Calculated properties

- HfTi2O (Cmmm): PBEsol minimum eigenvalue of the electron-phonon resistivity tensor ρ$_{e}$-ph at 300 K 16.36 uOhm cm, resistivity anisotropy ρ$_{max}$/ρ$_{min}$ 2.02, electron-phonon resistivity at 77 K in the Ziman approximation 2.41 uOhm cm, temperature coefficient of the phonon-limited resistivity at 300 K 0.400 % per K, electron mean free time in the Drude model at 300 K 15.9 fs, ħω_p (PBEsol) 3.66 eV
- AuCd3 (Pm-3m): r2SCAN shear modulus G 8 GPa, Young's modulus of elasticity 23 GPa
- Ta$_{3}$Se$_{2}$ (tantalum selenide) (I4/mmm, no. 139): vdW-DF-cx volume per atom 19.0 A^3/atom
- Li$_{3}$MoO$_{4}$ (lithium molybdenum oxide) (Pmmn, no. 59): r2SCAN shear modulus G 50 GPa, Young's modulus of elasticity 127 GPa
- Ge$_{7}$Si$_{25}$ (P1, no. 1): HSE06 computed energy gap 1.08 eV
- KBa$_{2}$Bi$_{2}$O$_{7}$ (potassium barium bismuth oxide) (I4mm, no. 107): r2SCAN+rVV10 ρ 6.99 g/cm^3, decomposition energy ΔE$_{d}$ (compound minus competing phases) 0 meV per atom, atomisation energy per atom 4.51 eV per atom, DOS at E$_{F}$ 0.11 per eV per atom
- La$_{4}$GeTe$_{3}$ (I4/mmm, no. 139), spin-orbit: if heavy: the bands' velocities (r2SCAN, with PBEsol's spin-orbit correction) plasma frequency (r2SCAN, with any SOC correction) 3.56 eV
- HfTe (hafnium telluride) (P4/nmm, no. 129): optB86b-vdW ΔE$_{f}$ -0.69 eV per atom
- Ba$_{2}$Ti$_{2}$O$_{5}$ (barium titanium oxide) (P4/mmm, no. 123): r2SCAN, from the optical spectrum free-carrier plasma energy 1.74 eV
- YInO$_{3}$ (yttrium indium oxide) (P6$_{3}$cm, no. 185): HSE06 computed energy gap 3.57 eV [lab value: band gap = 3.8 eV (powder, diffuse reflectance edge)]
- Ho6HgSe4 (Cmcm): r2SCAN+rVV10 ρ 9.26 g/cm^3, decomposition energy ΔE$_{d}$ (compound minus competing phases) -7 meV per atom, DOS at E$_{F}$ 0.55 per eV per atom
- NaNb$_{2}$O$_{4}$ (sodium niobium oxide) (Pbcm, no. 57): r2SCAN volume per atom 12.9 A^3/atom